ordered Ga₀.₅In₀.₅N (P3m1) | HSE06 | calculated bandgap: 1.26 eV; vs lab value: Ga0.5In0.5N (alloy, wurtzite, P63mc): band gap 1.75 eV (film, 295 K, optical absorption)
Cs2YAgCl6 (Fm-3m), -2% biaxial strain in the (001) plane | PBEsol | calculated bandgap: 3.58 eV
ZrMoTe₄ (P6̄m2), +4.5% biaxial strain in the (0001) plane, other dimensions held | LDA | calculated bandgap: 0.00 eV
In₄P₂AsSb (Pm) | mBJ | calculated bandgap: 0.21 eV
In7P6As (R3m), +1.6% biaxial strain in the (0001) plane | LAK | calculated bandgap: 1.23 eV
YGaAl₂N₄ (P4̄2m) | WC | calculated bandgap: 1.81 eV
SrAl2Te4 (I422), on the lattice of BaAl2Te4 | HSE06@PBE | calculated bandgap: 1.96 eV
germanium monosulfide (GeS) (Pnma), on the lattice of GeSe | HSE06 | calculated bandgap: 2.09 eV; vs lab value: unstrained GeS (orthorhombic, Pnma): band gap 1.65 eV (direct)
W₂Si₃C₅ (R3m), +2% uniaxial strain along [0001] | SCAN | calculated bandgap: 0.00 eV
B27 titanium monosilicide, -2% uniaxial strain along [100] | PBE | calculated bandgap: 0.00 eV; vs lab value: unstrained TiSi (Pnma): band gap 0 eV (metallic, no gap)
CuSbOS (R3m), at 2 GPa | r2SCAN | calculated bandgap: 0.86 eV
W4Se7Te (P3m1), +3% biaxial strain in the (0001) plane | SCAN | calculated bandgap: 0.39 eV